First-principles data

[DFT (LDA)] HfZrS₂Te₂ (#164), +1.5% biaxial strain parallel to (0001): calculated energy band gap = 0.0 eV
[PBEsol+D3(BJ)] InSbS₃ (#36), uniaxial strain ε = +2.4% along [010]: E(ε) − E(0) = 2.309 meV per atom, uniaxial stress σ (positive in tension) = 1.335 GPa
[DFT (r2SCAN)] BaMgPt₂In (#119): intrinsic resistivity at 300 K = 17 micro-ohm cm
[DFT (r2SCAN)] TaGaSeCl4 (C2) (remark: without LO-TO splitting): highest optical phonon frequency at Γ = 356 cm^-1
[BEEF-vdW] BaMgCdGe₂ (#22): density of states within about 0.4 eV of the Fermi energy = 0.373 states/eV per atom, enthalpy of mixing ΔH_mix from the I4/mmm end members BaMg₂Ge₂ and BaCd₂Ge₂ = -4.897 meV per atom
[PET-OMAD-S (machine-learned potential)] Al₇PSb₆ (#119): arithmetic mean of the Voigt and Reuss shear moduli = 29.88 GPa, isotropic Young's modulus in the Voigt–Reuss–Hill (VRH) scheme = 75.83 GPa, C11 = 100.2 GPa, C12 = 23.24 GPa, C13 = 41.10 GPa, C33 = 81.23 GPa
[DFT (r2SCAN)] Ir₄CuAl₃ (#123): density of states within about 0.2 eV of the Fermi energy = 0.303 states/eV per atom
[hybrid DFT (HSE06)] GaAl2PAs2 (Immm): K_0 = 95 GPa
[SevenNet-0 (machine-learned potential)] Sc₃N₂ (#166): ΔE_f = -1.6 eV/atom
[hybrid DFT (HSE06)] Ba₂Tl₂O₅ (#46), +2.4% biaxial strain parallel to (001): average volume per atom = 19 Å³ per atom; vs measured: unstrained Ba2Tl2O5 (Pnma): volume 18.17 Å³/atom (diffraction)
[SevenNet-l3i5 (machine-learned potential)] MnNbAl (#194): average volume per atom = 15 Å³ per atom
[DFT (r2SCAN)] Zr₂N₂O (#12): softest optical mode frequency at q = 0 (negative if unstable) = 121.1 cm^-1
[DFT-PBEsol] MnSe (#36): maximum phonon frequency at Γ (simulation cell) = 236.9 cm^-1, maximum site-projected spin moment = 4.025 Bohr magnetons
[hybrid DFT (HSE06)] Rh2PtGa (P4/mmm), on the lattice of Rh2PtSn (remark: without LO-TO splitting): highest optical phonon frequency at Γ = 186 cm^-1
[r2SCAN+SOC] ReRh₂ (#63), -2% biaxial strain parallel to (010): density of states within about 0.2 eV of the Fermi energy = 0.591 states/eV per atom, E(ε) − E(0) = 24.31 meV per atom, avg. in-plane stress (+ = tension) = -14.57 GPa
[DFT-PBEsol] ZrRuAl₂ (#216): average volume per atom = 16 Å³ per atom